Relaxed structures from a DFT study of interstitial Cu in Si2CN4 (Aea2)

They can include metastable forms and reference structures, such as a clean host or a free molecule. Learned potentials proposed many of the starting structures, and made any amorphous part.

A periodic cell (C12CuN48Si24, charge +1), relaxed in r2SCAN with forces of up to 0.15 eV/Å left:
85
Lattice="10.9346 0 0 5.4673 -6.963 -7.2743 5.4673 6.963 -7.2743" pbc="T T T"
C 10.978 -0.019 -14.35
C 16.38 0.026 -14.299
Cu 11.474 -1.48 -12.11
N 13.497 -1.256 -11.881
N 19.396 -1.154 -11.854
C 13.627 -0.026 -11.913
C 19.156 0.031 -11.897
N 13.671 1.171 -11.89
N 18.94 1.214 -11.878
Si 13.163 -4.164 -9.698
Si 7.68 -4.113 -9.736
Si 10.435 -2.825 -9.708
Si 15.867 -2.749 -9.721
Si 11.492 2.814 -9.692
Si 16.956 2.876 -9.724
Si 8.767 4.175 -9.72
Si 14.213 4.161 -9.708
N 10.848 -1.186 -9.575
N 16.188 -1.119 -9.452
C 10.954 0.014 -9.461
C 16.376 0.071 -9.481
N 16.548 1.263 -9.452
N 11.078 1.205 -9.343
N 11.641 -3.786 -8.963
N 17.111 -3.708 -8.992
N 8.917 -3.169 -8.98
N 14.361 -3.15 -8.974
N 7.542 3.204 -8.974
N 13.02 3.154 -8.966
N 10.287 3.824 -8.973
N 15.752 3.865 -8.963
N 5.629 -5.807 -7.253
Si 6.02 -4.141 -7.341
Si 11.478 -4.131 -7.28
Si 8.738 -2.83 -7.297
Si 14.226 -2.81 -7.288
Si 7.697 2.794 -7.312
Si 13.15 2.817 -7.281
Si 15.897 4.132 -7.279
Si 10.408 4.171 -7.288
C 8.197 -0.023 -7.078
N 8.091 1.177 -7.052
N 11.088 -5.746 -7.005
N 8.299 -1.224 -7.044
N 13.91 -1.179 -6.991
C 13.712 0.011 -7.014
N 13.519 1.201 -6.973
N 10.723 5.799 -6.971
N 5.414 5.745 -6.797
N 7.534 -3.841 -6.553
N 6.163 3.108 -6.553
N 12.994 -3.761 -6.544
N 15.735 -3.235 -6.542
N 10.261 -3.143 -6.548
N 11.636 3.21 -6.546
N 8.89 3.783 -6.544
N 14.372 3.807 -6.548
Si 7.718 -4.157 -4.867
Si 13.146 -4.109 -4.867
Si 4.981 -2.875 -4.87
Si 10.413 -2.761 -4.873
Si 6.019 2.714 -4.875
Si 11.466 2.871 -4.869
Si 8.714 4.114 -4.871
Si 14.212 4.175 -4.879
N 5.444 -1.264 -4.628
N 10.744 -1.125 -4.636
C 5.487 -0.063 -4.619
C 10.903 0.07 -4.624
N 11.049 1.267 -4.551
N 5.524 1.146 -4.547
N 4.846 3.821 -4.152
N 6.182 -3.883 -4.12
N 11.645 -3.71 -4.119
N 3.459 -3.177 -4.117
N 8.904 -3.159 -4.115
N 7.545 3.072 -4.125
N 12.996 3.219 -4.132
N 10.253 3.883 -4.135
N 2.922 -1.161 -2.2
N 8.318 -1.198 -2.152
C 2.741 0.03 -2.234
C 8.198 0 -2.153
N 2.552 1.221 -2.205
N 8.076 1.197 -2.079

A periodic cell (C12CuN48Si24, atomic moments summing to 0.6 μB), relaxed in r2SCAN with forces of up to 0.16 eV/Å left:
85
Lattice="10.9346 0 0 5.4673 -6.963 -7.2743 5.4673 6.963 -7.2743" pbc="T T T"
C 11.027 0.043 -14.3
C 16.381 0.011 -14.315
Cu 12.332 -0.772 -13.127
C 13.601 0.072 -11.986
N 19.34 -1.178 -11.867
C 19.156 0.014 -11.898
N 18.977 1.206 -11.869
N 13.782 -1.186 -11.834
N 13.809 1.252 -11.628
Si 7.665 -4.133 -9.715
Si 13.141 -4.141 -9.7
Si 10.402 -2.824 -9.702
Si 15.864 -2.798 -9.706
Si 11.478 2.807 -9.687
Si 16.94 2.821 -9.711
Si 8.734 4.147 -9.698
Si 14.204 4.171 -9.699
N 10.744 -1.188 -9.466
N 16.177 -1.165 -9.462
C 16.391 0.019 -9.467
C 10.928 0.002 -9.441
N 11.108 1.192 -9.356
N 16.608 1.202 -9.405
N 11.628 -3.771 -8.951
N 17.106 -3.729 -8.961
N 8.895 -3.198 -8.951
N 7.522 3.166 -8.954
N 12.993 3.19 -8.955
N 10.255 3.794 -8.958
N 15.722 3.785 -8.962
N 14.359 -3.179 -8.95
N 16.234 -5.754 -7.348
Si 5.959 -4.174 -7.307
Si 11.464 -4.133 -7.276
Si 8.695 -2.88 -7.27
Si 14.206 -2.81 -7.275
Si 7.683 2.771 -7.286
Si 13.142 2.829 -7.281
Si 15.878 4.117 -7.287
Si 10.399 4.15 -7.279
N 11.098 -5.762 -7.023
N 8.231 -1.268 -6.999
N 13.851 -1.181 -7.013
C 8.157 -0.063 -7.047
C 13.687 0.013 -7.044
N 8.078 1.144 -7.038
N 13.523 1.208 -7.011
N 5.387 5.745 -6.992
N 10.722 5.783 -6.998
N 7.506 -3.921 -6.528
N 12.977 -3.766 -6.527
N 10.228 -3.181 -6.529
N 15.723 -3.172 -6.524
N 6.157 3.126 -6.541
N 11.626 3.191 -6.534
N 8.882 3.77 -6.527
N 14.361 3.801 -6.534
Si 13.137 -4.13 -4.855
Si 10.404 -2.793 -4.859
Si 5.997 2.785 -4.856
Si 11.467 2.839 -4.858
Si 14.213 4.153 -4.857
Si 7.71 -4.181 -4.817
Si 4.963 -2.85 -4.846
Si 8.731 4.144 -4.846
N 10.828 -1.175 -4.637
C 5.503 -0.038 -4.591
C 10.953 0.023 -4.638
N 5.622 1.163 -4.575
N 11.085 1.22 -4.582
N 5.386 -1.238 -4.543
N 6.154 -3.869 -4.105
N 11.619 -3.775 -4.108
N 3.431 -3.17 -4.101
N 8.87 -3.084 -4.118
N 7.509 3.167 -4.107
N 12.983 3.197 -4.114
N 4.793 3.779 -4.109
N 10.251 3.809 -4.109
C 2.706 -0.002 -2.202
C 8.218 0.01 -2.152
N 2.522 1.189 -2.203
N 8.002 1.192 -2.188
N 2.883 -1.194 -2.135
N 8.426 -1.175 -2.055

A periodic cell (C12CuN48Si24, atomic moments summing to 0.6 μB), relaxed in r2SCAN with forces of up to 0.26 eV/Å left:
85
Lattice="10.9346 0 0 5.4673 -6.963 -7.2743 5.4673 6.963 -7.2743" pbc="T T T"
C 10.939 -0.001 -14.34
C 16.369 -0.024 -14.239
C 13.631 -0.038 -11.952
N 13.621 -1.241 -11.909
N 19.441 -1.174 -11.868
C 19.194 0.003 -11.875
N 13.673 1.179 -11.949
Cu 16.236 0.769 -11.808
N 18.931 1.183 -11.828
C 16.316 0.079 -9.923
Si 13.143 -4.196 -9.689
Si 7.623 -4.122 -9.715
Si 10.412 -2.914 -9.693
Si 15.835 -2.714 -9.728
Si 11.459 2.726 -9.711
Si 16.901 2.804 -9.689
Si 8.731 4.148 -9.721
Si 14.167 4.117 -9.702
N 16.156 -1.11 -9.493
C 10.985 -0.107 -9.461
N 10.884 -1.31 -9.419
N 11.096 1.095 -9.444
N 16.542 1.214 -9.338
N 17.052 -3.729 -8.975
N 8.879 -3.201 -8.962
N 14.316 -3.158 -8.965
N 12.973 3.104 -8.963
N 7.49 3.223 -8.97
N 10.235 3.711 -8.98
N 15.697 3.826 -8.965
N 11.587 -3.95 -8.929
Si 5.981 -4.132 -7.312
Si 8.715 -2.807 -7.296
Si 14.183 -2.82 -7.286
Si 7.65 2.822 -7.308
Si 13.125 2.796 -7.273
Si 10.384 4.107 -7.319
Si 15.861 4.147 -7.285
Si 11.445 -4.188 -7.228
N 10.761 5.782 -7.229
N 5.653 -5.773 -7.066
N 8.355 -1.182 -7.05
C 8.206 0.014 -7.081
C 13.632 -0.018 -6.992
N 8.077 1.212 -7.043
N 13.447 1.173 -6.954
N 5.295 5.77 -7.001
N 13.796 -1.212 -6.949
N 11.032 -5.798 -6.641
N 8.869 3.799 -6.553
N 7.497 -3.778 -6.547
N 12.975 -3.818 -6.531
N 10.232 -3.169 -6.536
N 15.692 -3.205 -6.534
N 6.144 3.171 -6.532
N 11.607 3.197 -6.534
N 14.345 3.777 -6.536
Si 7.674 -4.172 -4.883
Si 4.951 -2.873 -4.86
Si 10.378 -2.793 -4.857
Si 5.986 2.757 -4.868
Si 11.433 2.852 -4.855
Si 8.677 4.113 -4.867
Si 14.211 4.131 -4.857
Si 13.134 -4.144 -4.85
N 5.617 1.124 -4.653
N 5.41 -1.276 -4.565
N 10.73 -1.167 -4.597
C 5.509 -0.076 -4.642
C 10.911 0.027 -4.619
N 11.095 1.216 -4.58
N 6.143 -3.902 -4.123
N 11.592 -3.797 -4.123
N 3.418 -3.179 -4.12
N 8.864 -3.18 -4.112
N 7.497 3.107 -4.101
N 12.948 3.227 -4.112
N 4.767 3.703 -4.095
N 10.2 3.812 -4.133
N 2.976 -1.168 -2.196
N 8.241 -1.243 -2.152
C 2.731 0.014 -2.231
C 8.19 -0.039 -2.177
N 2.494 1.197 -2.209
N 8.134 1.165 -2.133

A periodic cell (C24CuN96Si48, charge +1), relaxed in r2SCAN with forces of up to 0.11 eV/Å left:
169
Lattice="0 -13.9259 0 0 0 -14.5487 10.9346 -6.963 -7.2743" pbc="T T T"
C 10.929 -20.872 -21.603
N 10.804 -8.145 -21.546
N 10.233 -17.083 -21.081
Si 7.66 -18.052 -19.397
Si 10.393 -16.732 -19.402
Si 8.738 -9.752 -19.403
C 10.927 -13.917 -19.158
C 8.195 -6.938 -19.156
N 10.77 -15.111 -19.134
N 8.37 -8.13 -19.134
N 8.02 -5.747 -19.115
N 8.879 -17.085 -18.652
N 7.51 -10.716 -18.662
N 10.253 -10.12 -18.654
Si 8.72 -16.727 -16.977
Si 7.672 -11.092 -16.995
Si 10.408 -9.763 -16.976
Si 4.929 -9.747 -16.979
Si 5.99 -4.118 -16.98
C 10.919 -20.865 -16.727
N 8.309 -15.114 -16.694
C 8.171 -13.917 -16.75
N 8.022 -12.722 -16.737
N 5.302 -8.123 -16.702
N 10.767 -8.136 -16.699
C 5.434 -6.925 -16.734
N 5.558 -5.725 -16.7
N 7.514 -17.722 -16.238
N 10.237 -17.069 -16.222
N 6.155 -10.722 -16.241
N 3.418 -10.117 -16.226
N 8.893 -10.142 -16.232
N 4.804 -3.105 -16.212
Si 7.676 -18.122 -14.577
Si 0.511 -11.087 -14.568
Si 6.006 -11.142 -14.59
Si 8.723 -9.813 -14.555
Si 2.196 -4.161 -14.562
Si 4.954 -16.789 -14.522
Si 10.373 -16.717 -14.543
N 5.643 -12.817 -14.461
Si 3.27 -9.798 -14.542
C 5.515 -13.99 -14.271
C 10.902 -13.901 -14.295
N 0.123 -12.71 -14.325
N 8.28 -8.21 -14.261
C 2.767 -6.977 -14.294
C 8.186 -7.01 -14.322
N 2.566 -5.788 -14.3
N 8.086 -5.808 -14.318
N 10.674 -15.085 -14.232
N 2.978 -8.164 -14.223
N 5.412 -15.187 -13.98
N 6.146 -17.826 -13.816
N 8.859 -17.129 -13.803
N 7.514 -10.819 -13.807
N 2.029 -10.748 -13.81
N 4.775 -10.243 -13.801
N 10.241 -10.133 -13.801
N 0.691 -3.784 -13.803
N 3.422 -3.195 -13.81
Si 8.684 -16.8 -12.13
Si 2.171 -11.13 -12.137
Si 7.696 -11.149 -12.126
Si 4.946 -9.904 -12.126
Si 10.395 -9.747 -12.13
Si 6.009 -4.297 -12.145
Si 0.522 -4.143 -12.127
Si 3.256 -2.856 -12.14
Cu 5.907 -15.369 -11.985
C 10.89 -20.839 -11.892
N 8.03 -15.207 -11.881
C 2.728 -13.958 -11.9
C 8.143 -13.982 -11.911
N 2.493 -12.778 -11.896
N 8.169 -12.783 -11.884
N 10.724 -8.109 -11.879
C 5.494 -7.098 -11.879
N 2.997 -15.137 -11.847
N 5.387 -8.295 -11.844
N 5.602 -5.895 -11.85
N 0.151 -5.76 -11.844
N 7.513 -17.829 -11.379
N 10.217 -17.042 -11.387
N 6.155 -10.898 -11.375
N 0.675 -10.741 -11.377
N 3.426 -10.213 -11.38
N 8.88 -10.149 -11.379
N 2.046 -3.793 -11.377
N 4.8 -3.261 -11.415
N 5.413 -15.123 -9.841
Si 7.672 -18.103 -9.681
Si 4.946 -16.782 -9.727
Si 10.38 -16.705 -9.702
Si 0.517 -11.085 -9.695
Si 6.007 -11.136 -9.67
Si 3.267 -9.789 -9.719
Si 8.731 -9.79 -9.698
Si 2.205 -4.14 -9.697
C 5.51 -13.94 -9.547
C 10.913 -13.887 -9.471
N 2.928 -8.146 -9.512
C 2.763 -6.952 -9.492
N 10.713 -15.076 -9.436
N 0.139 -12.707 -9.417
N 8.325 -8.175 -9.437
C 8.176 -6.981 -9.422
N 2.608 -5.756 -9.422
N 5.636 -12.77 -9.309
N 8.019 -5.787 -9.343
N 8.872 -17.101 -8.96
N 2.036 -10.721 -8.952
N 4.782 -10.155 -8.963
N 10.253 -10.116 -8.953
N 3.433 -3.142 -8.969
N 6.155 -17.7 -8.946
N 7.524 -10.772 -8.945
N 0.699 -3.763 -8.95
Si 8.715 -16.733 -7.28
Si 2.187 -11.071 -7.274
Si 7.677 -11.098 -7.257
Si 4.933 -9.765 -7.288
Si 10.412 -9.763 -7.275
Si 0.541 -4.123 -7.273
Si 5.988 -4.131 -7.263
Si 3.272 -2.783 -7.283
N 2.925 -15.076 -7.06
C 2.732 -13.886 -7.053
N 5.304 -8.137 -7.054
C 5.447 -6.941 -7.054
N 8.319 -15.112 -7.031
C 8.188 -13.914 -7.026
N 2.548 -12.697 -6.996
N 8.05 -12.717 -6.965
N 0.186 -5.753 -7.018
N 5.586 -5.745 -7
N 7.504 -17.705 -6.526
N 0.675 -10.701 -6.526
N 6.153 -10.722 -6.532
N 3.417 -10.112 -6.535
N 8.893 -10.114 -6.53
N 2.054 -3.741 -6.527
N 4.784 -3.136 -6.529
Si 0.514 -11.062 -4.853
Si 5.99 -11.07 -4.854
Si 3.258 -9.739 -4.861
Si 4.938 -16.702 -4.849
Si 2.211 -4.099 -4.847
N 5.312 -15.08 -4.584
C 5.463 -13.885 -4.611
N 0.111 -12.68 -4.574
N 5.613 -12.69 -4.576
N 2.886 -8.114 -4.604
C 2.733 -6.919 -4.621
N 2.576 -5.724 -4.579
N 6.145 -17.682 -4.103
N 2.031 -10.7 -4.109
N 4.774 -10.095 -4.107
N 0.695 -3.727 -4.104
N 3.427 -3.129 -4.09
Si 2.19 -11.067 -2.436
Si 0.542 -4.111 -2.434
Si 3.27 -2.773 -2.412
C 2.721 -13.888 -2.179
N 2.552 -12.696 -2.176
N 0.166 -5.735 -2.177
N 2.893 -15.081 -2.114
N 0.677 -10.7 -1.689
N 2.062 -3.77 -1.681

A periodic cell (C24CuN96Si48, charge -1), relaxed in r2SCAN:
169
Lattice="0 -13.9259 0 0 0 -14.5487 10.9346 -6.963 -7.2743" pbc="T T T"
N 10.841 -8.175 -21.528
N 10.262 -17.104 -21.076
Si 7.67 -18.075 -19.404
Si 10.439 -16.792 -19.4
Si 8.737 -9.788 -19.406
C 8.201 -6.97 -19.164
N 10.825 -15.17 -19.092
N 8.376 -8.161 -19.124
N 8.014 -5.779 -19.132
N 8.902 -17.123 -18.656
N 10.243 -10.173 -18.651
N 7.509 -10.744 -18.65
Si 8.742 -16.754 -16.986
Si 7.664 -11.109 -16.976
Si 4.924 -9.788 -16.962
Si 10.399 -9.791 -16.982
Si 5.997 -4.143 -16.973
C 8.201 -13.931 -16.753
N 8.362 -15.126 -16.724
N 8.04 -12.737 -16.723
N 5.288 -8.157 -16.696
N 10.755 -8.162 -16.735
C 5.456 -6.964 -16.731
N 5.623 -5.77 -16.707
N 7.514 -17.71 -16.23
N 10.254 -17.111 -16.236
N 6.153 -10.747 -16.222
N 3.42 -10.176 -16.218
N 8.885 -10.148 -16.224
N 4.776 -3.181 -16.222
Si 7.666 -18.058 -14.551
Si 10.404 -16.741 -14.563
Si 0.476 -11.201 -14.577
Si 8.725 -9.778 -14.552
Si 4.915 -16.75 -14.542
Si 5.988 -11.108 -14.544
Si 3.211 -9.865 -14.53
Si 2.197 -4.193 -14.538
N 5.276 -15.122 -14.277
N 10.774 -15.113 -14.3
C 5.457 -13.931 -14.311
C 10.933 -13.918 -14.321
N 5.652 -12.742 -14.298
N 2.8 -8.235 -14.271
N 8.362 -8.147 -14.297
C 2.686 -7.033 -14.31
C 8.203 -6.953 -14.321
N 2.571 -5.83 -14.295
N 8.045 -5.758 -14.287
C 0.196 -13.859 -14.22
N 6.152 -17.702 -13.804
N 8.888 -17.092 -13.808
N 2.03 -10.906 -13.8
N 7.5 -10.728 -13.794
N 4.754 -10.163 -13.797
N 10.238 -10.136 -13.797
N 0.668 -3.851 -13.807
N 3.406 -3.2 -13.792
Cu 1.451 -14.653 -13.158
Si 8.732 -16.727 -12.131
C 2.626 -13.829 -12.053
Si 2.265 -11.208 -12.088
Si 7.658 -11.083 -12.117
Si 4.916 -9.767 -12.127
Si 10.397 -9.769 -12.121
Si 0.534 -4.183 -12.123
Si 5.991 -4.126 -12.125
Si 3.24 -2.761 -12.107
N 8.368 -15.096 -11.877
C 8.209 -13.901 -11.898
N 8.056 -12.706 -11.863
N 5.36 -8.15 -11.901
N 10.782 -8.145 -11.869
C 0.033 -7.009 -11.854
C 5.496 -6.953 -11.916
N 5.64 -5.757 -11.877
N 2.881 -15.093 -11.765
N 0.176 -5.811 -11.822
N 2.921 -12.686 -11.555
N 7.507 -17.679 -11.381
N 10.245 -17.092 -11.383
N 0.699 -10.836 -11.384
N 6.138 -10.742 -11.375
N 8.878 -10.11 -11.373
N 3.385 -10.043 -11.399
N 2.043 -3.798 -11.374
N 4.771 -3.175 -11.378
Si 7.658 -18.053 -9.706
Si 4.922 -16.72 -9.71
Si 10.403 -16.744 -9.701
Si 0.544 -11.133 -9.701
Si 5.998 -11.1 -9.699
Si 3.259 -9.76 -9.712
Si 8.739 -9.759 -9.689
Si 2.201 -4.135 -9.699
N 10.74 -15.11 -9.45
C 10.911 -13.92 -9.478
C 8.195 -6.947 -9.466
N 7.968 -5.767 -9.496
N 5.282 -15.097 -9.433
C 5.475 -13.909 -9.449
N 0.17 -12.744 -9.35
N 5.698 -12.727 -9.383
N 2.904 -8.14 -9.376
N 8.397 -8.134 -9.396
C 2.739 -6.948 -9.425
N 2.575 -5.754 -9.4
C 0.003 -0.008 -9.441
N 6.149 -17.678 -8.951
N 8.889 -17.109 -8.951
N 2.045 -10.726 -8.951
N 7.511 -10.72 -8.951
N 4.774 -10.136 -8.958
N 10.246 -10.146 -8.951
N 0.684 -3.778 -8.945
N 3.417 -3.17 -8.945
N 10.711 -19.705 -7.371
Si 8.747 -16.751 -7.27
Si 2.207 -11.092 -7.283
Si 7.671 -11.101 -7.281
Si 4.936 -9.773 -7.285
Si 10.416 -9.762 -7.271
Si 0.527 -4.134 -7.272
Si 5.997 -4.126 -7.281
Si 3.262 -2.806 -7.275
C 5.468 -6.951 -7.052
N 2.888 -15.107 -7.003
N 8.365 -15.12 -7.017
C 2.737 -13.911 -7.039
C 8.202 -13.925 -7.049
N 2.585 -12.715 -7.006
N 8.038 -12.731 -7.019
N 5.315 -8.147 -7.018
N 0.155 -5.761 -7.006
N 5.619 -5.755 -7.024
N 7.51 -17.703 -6.526
N 0.69 -10.736 -6.534
N 6.152 -10.741 -6.529
N 3.424 -10.126 -6.527
N 8.889 -10.145 -6.527
N 2.041 -3.771 -6.522
N 4.775 -3.169 -6.521
Si 0.529 -11.092 -4.859
Si 5.995 -11.097 -4.853
Si 3.266 -9.773 -4.853
Si 4.932 -16.74 -4.845
Si 2.196 -4.131 -4.847
N 5.305 -15.113 -4.579
C -0.001 -13.912 -4.623
C 5.462 -13.918 -4.612
N 0.152 -12.718 -4.599
N 5.62 -12.724 -4.585
N 2.894 -8.146 -4.585
C 2.732 -6.952 -4.616
N 2.571 -5.758 -4.588
N 6.155 -17.705 -4.099
N 2.045 -10.738 -4.113
N 4.777 -10.132 -4.097
N 0.682 -3.774 -4.099
N 3.417 -3.172 -4.094
Si 2.19 -11.109 -2.436
Si 0.526 -4.143 -2.421
Si 3.255 -2.826 -2.412
C 2.706 -13.939 -2.195
N 2.541 -12.747 -2.21
N 0.144 -5.765 -2.176
N 2.876 -15.133 -2.132
N 0.704 -10.707 -1.683
N 2.047 -3.812 -1.67

A periodic cell (C24CuN96Si48, charge -3), relaxed in r2SCAN with forces of up to 0.11 eV/Å left:
169
Lattice="0 -13.9259 0 0 0 -14.5487 10.9346 -6.963 -7.2743" pbc="T T T"
N 10.68 -8.146 -21.626
C 10.856 -6.958 -21.622
N 10.229 -17.128 -21.081
Si 7.765 -18.003 -19.371
Si 10.509 -16.627 -19.426
Si 8.762 -9.799 -19.394
N 8.45 -8.132 -19.154
C 8.31 -6.928 -19.161
N 8.175 -5.725 -19.121
N 6.206 -17.694 -18.675
N 8.931 -16.941 -18.652
N 10.277 -10.232 -18.676
N 7.511 -10.73 -18.645
Cu 9.61 -13.068 -18.023
Si 7.64 -11.194 -16.959
Si 10.41 -9.839 -17.008
Si 6.04 -4.137 -16.996
Si 8.702 -16.591 -16.933
Si 4.891 -9.752 -16.935
N 8.044 -12.845 -16.811
N 10.769 -8.185 -16.792
C 5.441 -6.942 -16.774
N 5.657 -5.761 -16.796
N 5.236 -8.124 -16.719
C 10.908 -6.986 -16.747
N 8.249 -15.09 -16.461
N 7.569 -17.778 -16.272
N 4.795 -3.217 -16.27
N 10.247 -17.065 -16.22
C 7.628 -13.982 -16.197
N 6.146 -10.676 -16.249
N 8.905 -10.205 -16.239
N 3.362 -10.057 -16.181
C 6.351 -13.986 -15.083
N 5.906 -15.178 -14.767
Si 7.688 -18.08 -14.586
Si 5.105 -16.607 -14.634
N 5.911 -12.858 -14.579
Si 5.985 -11.212 -14.606
Si 8.73 -9.811 -14.572
Si 10.401 -16.75 -14.547
Si 0.519 -11.122 -14.534
Si 3.161 -9.634 -14.452
Si 2.276 -4.233 -14.489
N 0.07 -12.73 -14.294
N 8.444 -8.161 -14.349
C 8.255 -6.969 -14.347
N 8.087 -5.778 -14.281
N 10.814 -15.14 -14.21
N 2.639 -8.142 -13.968
N 2.457 -5.803 -14.012
N 3.519 -3.125 -13.858
N 6.182 -17.746 -13.821
N 8.905 -17.131 -13.794
N 2.038 -10.848 -13.805
N 7.488 -10.705 -13.797
N 4.739 -10.207 -13.822
N 10.253 -10.178 -13.803
N 0.734 -3.704 -13.82
C 2.09 -6.996 -13.604
C 0.786 -7.053 -12.509
Si 7.654 -11.13 -12.155
Si 4.917 -9.848 -12.163
N 0.325 -8.211 -12.194
Si 0.586 -4.261 -12.196
Si 6.013 -4.205 -12.168
Si 3.323 -2.841 -12.179
Si 8.725 -16.776 -12.129
Si 2.163 -11.156 -12.127
Si 10.404 -9.826 -12.125
N 0.214 -5.92 -11.979
C 2.76 -13.961 -11.861
C 8.195 -13.957 -11.908
N 8.059 -12.758 -11.897
N 5.304 -8.22 -11.864
N 10.766 -8.19 -11.865
C 5.473 -7.027 -11.909
C 10.931 -6.996 -11.894
N 5.667 -5.836 -11.868
N 8.352 -15.152 -11.838
N 3.019 -15.138 -11.826
N 2.495 -12.787 -11.807
N 7.521 -17.762 -11.38
N 10.245 -17.133 -11.373
N 0.655 -10.798 -11.363
N 6.15 -10.792 -11.375
N 3.416 -10.217 -11.374
N 8.89 -10.188 -11.376
N 2.084 -3.787 -11.408
N 4.814 -3.242 -11.381
Si 7.673 -18.111 -9.707
Si 4.957 -16.797 -9.716
Si 10.402 -16.784 -9.697
Si 0.484 -11.118 -9.697
Si 5.991 -11.142 -9.705
Si 3.246 -9.828 -9.716
Si 8.741 -9.835 -9.702
Si 2.225 -4.165 -9.746
C 5.485 -13.971 -9.47
C 2.739 -6.995 -9.495
C 8.206 -7.008 -9.472
N 2.601 -5.797 -9.463
N 5.34 -15.167 -9.448
N 10.758 -15.156 -9.436
N 0.114 -12.752 -9.366
N 5.635 -12.774 -9.422
N 2.893 -8.192 -9.45
N 8.37 -8.202 -9.45
N 8.04 -5.815 -9.434
N 8.883 -17.139 -8.96
N 10.257 -10.182 -8.955
N 0.724 -3.795 -8.961
N 3.444 -3.218 -8.958
N 6.167 -17.757 -8.94
N 2.025 -10.781 -8.948
N 7.503 -10.775 -8.943
N 4.763 -10.186 -8.948
Si 8.745 -16.764 -7.281
Si 2.188 -11.127 -7.277
Si 7.663 -11.116 -7.258
Si 4.919 -9.806 -7.278
Si 10.416 -9.794 -7.279
Si 0.544 -4.16 -7.292
Si 6.025 -4.159 -7.253
Si 3.283 -2.846 -7.289
N 2.906 -15.138 -7.059
N 8.338 -15.132 -7.069
C 2.739 -13.945 -7.057
C 8.183 -13.939 -7.052
N 2.572 -12.753 -6.995
N 8.008 -12.746 -6.993
N 5.27 -8.167 -7.047
C 0.025 -6.984 -7.025
C 5.461 -6.977 -7.037
N 0.192 -5.79 -7.034
N 5.649 -5.788 -6.972
N 7.532 -17.716 -6.516
N 0.685 -10.771 -6.516
N 6.148 -10.737 -6.511
N 3.41 -10.166 -6.521
N 8.889 -10.155 -6.531
N 2.055 -3.791 -6.53
N 4.793 -3.192 -6.526
Si 2.217 -4.148 -4.851
Si 4.959 -16.747 -4.844
Si 0.534 -11.131 -4.84
Si 5.993 -11.081 -4.822
Si 3.248 -9.804 -4.841
N 5.295 -15.104 -4.624
C 5.457 -13.909 -4.624
N 0.161 -12.765 -4.592
N 5.598 -12.711 -4.587
N 2.849 -8.176 -4.617
C 2.718 -6.979 -4.639
N 2.582 -5.782 -4.617
N 2.043 -10.773 -4.079
N 4.755 -10.126 -4.081
N 0.704 -3.805 -4.09
N 3.437 -3.19 -4.107
Si 2.219 -11.105 -2.378
Si 0.568 -4.18 -2.403
Si 3.28 -2.863 -2.405
N 2.86 -15.148 -2.179
C 2.754 -13.943 -2.187
N 2.631 -12.74 -2.162
C 0 -7 -2.197
N 0.155 -5.806 -2.19
N 0.673 -10.792 -1.676
N 2.084 -3.865 -1.661
